Calculated properties

| formula | space group | case | experiment | functional | remark | result |
|---|---|---|---|---|---|---|
| LiRhIn2 | Fm-3m | - | - | PBEsol | - | unit cell dimension a 6.425 angstrom |
| polar orthorhombic (Pca21) Hf0.5Zr0.5O2 with Lu on 12.5% of the cation sites and Nb on 12.5% of the cation sites | - | stress-free, one quasi-random Hf12Zr12Lu4Nb4O64 cell | - | LDA | not checked against measurements | a-axis length 5.199 angstrom; unit-cell edge b 4.997 angstrom; unit-cell dimension along the c axis 5.019 angstrom |
| perovskite-structured LaScO3 | - | (001) layer biaxially strained by -1%, P21/m space group, pseudocubic a axis no longer than b | - | LDA | not checked against measurements | unit-cell dimension a 3.953 angstrom; cell parameter along the b axis 3.953 angstrom; length of lattice vector c 4.030 angstrom; Vf.u. 62.96 Å^3; mean bridging-anion bond angle between neighbouring octahedra 148.5 °; maximum deviation from 90° of the angles between lattice vectors 1.1 ° |
| Hf0.5Zr0.5O2 in the polar orthorhombic Pca2_1 structure with Sc replacing 6.25% of the cations and O vacancies on 1.56% (compensating) and 3.12% (uncompensated) of the O sites | - | zero stress, one Hf15Zr15Sc2O61 special quasirandom structure (SQS) | - | LDA | not checked against measurements | a-axis length 5.187 angstrom; unit-cell edge b 4.992 angstrom; unit-cell dimension along the c axis 5.008 angstrom |
| Al2Ca3Si2 | Immm | lattice constants ordered as a < b < c | a = 4, b = 4.576, c = 18.24 Å (diffraction, on the paper's own axes) | r2SCAN | - | unit cell dimension a 4.083 angstrom; unit-cell edge length b 4.546 angstrom; length of lattice vector c 18.454 angstrom |
| wz-Al0.67Sc0.33N containing compensating V_cation (4.17% of cation sites) and V_N (4.17% of N sites) | - | zero stress, one Al30Sc16N46 special quasirandom structure (SQS) | - | r2SCAN+rVV10 | - | a-axis length 3.335 angstrom; unit-cell dimension along the c axis 4.675 angstrom |
| wurtzite AlN with Sc on 25% of the cation sites, with the dopants filling whole columns along c | - | stress-free, Al36Sc12N48 cell | - | HSE06 | - | a-axis length 3.221 angstrom; unit-cell dimension along the c axis 4.996 angstrom |
| layered hexagonal ZnO alloyed with Mg (16.7% of the cation sublattice), flat layers imposed | - | on a wurtzite-phase (0001) template at +1% epitaxial strain, single quasirandom Zn40Mg8O48 supercell | - | r2SCAN | not checked against measurements | a-axis length 3.273 angstrom; unit-cell dimension along the c axis 4.727 angstrom |
| rutile-structured TiO2 with 1 magnesium substituted for titanium and 1 missing oxygen atom per 12 formula units | - | lowest-energy configuration found, zero stress, space group Pm, axes of the ideal rutile cell with a ≤ b | - | PBEsol | not checked against measurements | unit-cell dimension a 4.604 angstrom; cell parameter along the b axis 4.604 angstrom; length of lattice vector c 2.960 angstrom; Vf.u. 31.36 Å^3; maximum deviation from 90° of the angles between lattice vectors 1.1 ° |
| V- and N-doped o-HfO2 (Pca2₁), V on 12.5% of cation sites and N on 6.25% of anion sites | - | zero stress, one Hf28V4O60N4 special quasirandom structure (SQS) | - | PBEsol | not checked against measurements | a-axis length 5.284 angstrom; unit-cell edge b 4.990 angstrom; unit-cell dimension along the c axis 5.034 angstrom |
| wurtzite AlN with Lu on 33.3% of the cation sites | - | stress-free, one quasi-random Al32Lu16N48 cell | - | LDA | not checked against measurements | a-axis length 3.290 angstrom; unit-cell dimension along the c axis 5.053 angstrom |
| YOsB2 | Pnma | axes b < a < c | - | r2SCAN | - | unit cell dimension a 5.890 angstrom; unit-cell edge length b 5.306 angstrom; length of lattice vector c 6.372 angstrom |
| zinc- and tantalum-doped TiO2 anatase (1 Zn and 2 Ta in place of titanium in 8 formula units) | - | most stable configuration found, fully relaxed cell, Cm symmetry, parent anatase axes a ≤ b | - | PBEsol | not checked against measurements | unit-cell dimension a 3.789 angstrom; cell parameter along the b axis 3.804 angstrom; length of lattice vector c 9.865 angstrom; Vf.u. 35.55 Å^3; maximum deviation from 90° of the angles between lattice vectors 0.1 ° |
| Mg/F co-substituted rutile TiO2 (1 Ti-site Mg and 2 O-site F per 16 f.u.) | - | most stable configuration found, fully relaxed, C2/m symmetry, ideal rutile axes, a ≤ b | - | r2SCAN+rVV10 | not checked against measurements | unit-cell dimension a 4.598 angstrom; cell parameter along the b axis 4.598 angstrom; length of lattice vector c 2.955 angstrom; Vf.u. 31.23 Å^3; maximum deviation from 90° of the angles between lattice vectors 0.6 ° |
| Y2ReC2 | Pnma | axes b < a < c | - | r2SCAN | - | unit cell dimension a 6.573 angstrom; unit-cell edge length b 5.118 angstrom; length of lattice vector c 9.888 angstrom |
| polar orthorhombic (Pca21) Hf0.5Zr0.5O2 with Ge on 3.12% of the cation sites and uncompensated vacancies on 1.56% of the O sites | - | stress-free, one quasi-random Zr16Hf15GeO63 cell | - | r2SCAN+rVV10 | not checked against measurements | a-axis length 5.259 angstrom; unit-cell edge b 5.032 angstrom; unit-cell dimension along the c axis 5.076 angstrom |
| perovskite CaTiO3 supercell of 8 formula units with 1 Ti replaced by Al and another 1 by Ta | - | zero-stress geometry in P-1, lowest-energy atomic arrangement found, axes chosen so that apc ≤ bpc ≤ cpc | - | r2SCAN+rVV10 | not checked against measurements | unit-cell dimension a 3.803 angstrom; cell parameter along the b axis 3.807 angstrom; length of lattice vector c 3.810 angstrom; Vf.u. 55.16 Å^3; mean bridging-anion bond angle between neighbouring octahedra 155.1 °; maximum deviation from 90° of the angles between lattice vectors 0.7 ° |
| LuNi | Pnma | lattice constants b < c < a | - | r2SCAN | - | unit cell dimension a 6.907 angstrom; unit-cell edge length b 4.016 angstrom; length of lattice vector c 5.312 angstrom |
| Pca2₁ HfO2 with 6.25% Sc on cation sites, compensated by vacancies on 1.56% of O sites | - | (111) film, +1% epitaxial strain, one Hf30Sc2O63 SQS supercell | - | r2SCAN | not checked against measurements | a-axis length 5.261 angstrom; unit-cell edge b 5.046 angstrom; unit-cell dimension along the c axis 5.093 angstrom |
| wurtzite GaN with Fe on 8.33% of the cation sites | - | stress-free, one quasi-random Ga44Fe4N48 cell | - | r2SCAN+rVV10 | not checked against measurements | a-axis length 3.181 angstrom; unit-cell dimension along the c axis 5.178 angstrom |
| LaBi | Fm-3m | - | a = 6.58 Å (NaCl type) | RPBE | without dispersion, so weakly bound layers or chains may lie too far apart | unit cell dimension a 6.727 angstrom |
| Ga2Ir | Cmcm | lattice constants a < c < b | a = 3.902, b = 12.992, c = 10.881 Å (diffraction, on the paper's own axes) | r2SCAN | - | unit cell dimension a 3.887 angstrom; unit-cell edge length b 12.995 angstrom; length of lattice vector c 10.905 angstrom |
| 180° polarization domain wall on (10-10) in wurtzite-structure Zn0.833Ca0.167O | - | zigzag inversion domain boundary (IDB*), single random configuration of 216 sites | - | r2SCAN+rVV10 | - | single-domain lattice parameter a 3.316 angstrom; monodomain lattice parameter c 5.223 angstrom |
| w-Zn0.67Mg0.33O with 2.08% S on the anion sublattice | - | zero stress, one Zn32Mg16O47S special quasirandom structure (SQS) | - | LDA | not checked against measurements | a-axis length 3.216 angstrom; unit-cell dimension along the c axis 5.134 angstrom |
| B1-phase GaN with Mg occupying 4.17% and Hf occupying 4.17% of cation sites | - | zero stress, one Ga44Mg2Hf2N48 special quasirandom structure (SQS) | - | r2SCAN+rVV10 | not checked against measurements | a-axis length 4.234 angstrom |
| Pt | Fm-3m | - | a = 3.93 Å (fcc, 300 K) | r2SCAN | run without spin, though r2SCAN would give the crystal moments | unit cell dimension a 3.944 angstrom |
| rutile-structured TiO2 with Ti-site Si substitution (1 in 8 f.u.) | - | pseudomorphic (101) film on IrO2, P-1 phase, ideal rutile frame | - | PBEsol | not checked against measurements | unit-cell dimension a 4.608 angstrom; cell parameter along the b axis 4.472 angstrom; length of lattice vector c 2.918 angstrom; Vf.u. 30.07 Å^3; maximum deviation from 90° of the angles between lattice vectors 0.3 ° |
| wurtzite-type GaN with lanthanum substituted on 33.3% of the cation sites | - | (0001) film, -3% epitaxial strain, one Ga32La16N48 SQS supercell | - | LDA | not checked against measurements | a-axis length 3.293 angstrom; unit-cell dimension along the c axis 5.615 angstrom |
| RP Sr3Ti2O7 | - | (001) film at -3% biaxial strain, space group Ccce, the ideal Ruddlesden-Popper cell's axes a ≤ b | - | r2SCAN+rVV10 | not checked against measurements | unit-cell dimension a 3.774 angstrom; cell parameter along the b axis 3.774 angstrom; length of lattice vector c 20.846 angstrom; Vf.u. 148.44 Å^3; mean bridging-anion bond angle between neighbouring octahedra 168.9 ° |
| layered hexagonal Ga0.75Sc0.25N alloyed with Y (16.7% of the cation sublattice), flat layers imposed | - | zero stress, one Ga28Sc12Y8N48 special quasirandom structure (SQS) | - | r2SCAN+rVV10 | not checked against measurements | a-axis length 3.530 angstrom; unit-cell dimension along the c axis 4.644 angstrom |
| Pca2₁ HfO2 with 3.12% Ca on cation sites, compensated by vacancies on 1.56% of O sites | - | (111) film, -3% epitaxial strain, one Hf31CaO63 SQS supercell | - | r2SCAN | not checked against measurements | a-axis length 5.182 angstrom; unit-cell edge b 4.986 angstrom; unit-cell dimension along the c axis 5.035 angstrom |
| AlN (wurtzite), In content 4.17% and Gd content 4.17% of cation sites | - | zero stress, one Al44In2Gd2N48 special quasirandom structure (SQS) | - | PBEsol | not checked against measurements | a-axis length 3.161 angstrom; unit-cell dimension along the c axis 5.045 angstrom |